{"formula": "cubic Cd2AuAg", "sg": "Fm-3m", "experimental value": "volume 18.35 Å³/atom (diffraction)", "xc": "PBEsol", "V/N [Å^3/atom]": 18.1}